orthorhombic LiCe2HO3 (space group Immm, no. 71); DFT-r2SCAN; bulk modulus: 131 GPa
Sr3Ir4Zn4 (space group I-43m); DFT-r2SCAN; bulk modulus: 93 GPa
TbCuPb (space group P63mc); DFT-r2SCAN; bulk modulus: 78 GPa
monoclinic CoSi (space group C2/m, no. 12); DFT-r2SCAN; bulk modulus: 232 GPa; vs lab value: CoSi (P213): bulk modulus = 207 GPa
orthorhombic MgRh3 (space group Imm2, no. 44); DFT-r2SCAN; bulk modulus: 203 GPa
As2Se3 (space group Pnma); r2SCAN+rVV10; bulk modulus: 25 GPa; vs lab value: As2Se3 (amorphous): bulk modulus = 14 GPa
Li2W2O7 (space group P-1); DFT-r2SCAN; bulk modulus: 64 GPa
hexagonal MgNi2Cu3 (space group P6/mmm, no. 191); DFT-r2SCAN; bulk modulus: 137 GPa
TbNi2B2C (space group I4/mmm); DFT-r2SCAN; bulk modulus: 196 GPa
CsErSiS4 (space group P212121); r2SCAN+rVV10; bulk modulus: 30 GPa
hexagonal BaMg5 (space group P6/mmm, no. 191); DFT-r2SCAN; bulk modulus: 29 GPa
orthorhombic CaZn3 (space group Pnma, no. 62); DFT-r2SCAN; bulk modulus: 55 GPa
monoclinic ZrGe2O6 (space group C2/c, no. 15); DFT-r2SCAN; bulk modulus: 86 GPa
monoclinic La4SbTe2S (space group P2/m, no. 10); r2SCAN+rVV10; bulk modulus: 64 GPa
cubic Sr3AsN (space group Pm-3m, no. 221); r2SCAN+rVV10; bulk modulus: 54 GPa
orthorhombic CaLa3Ir2 (space group Ibam, no. 72); DFT-r2SCAN; bulk modulus: 62 GPa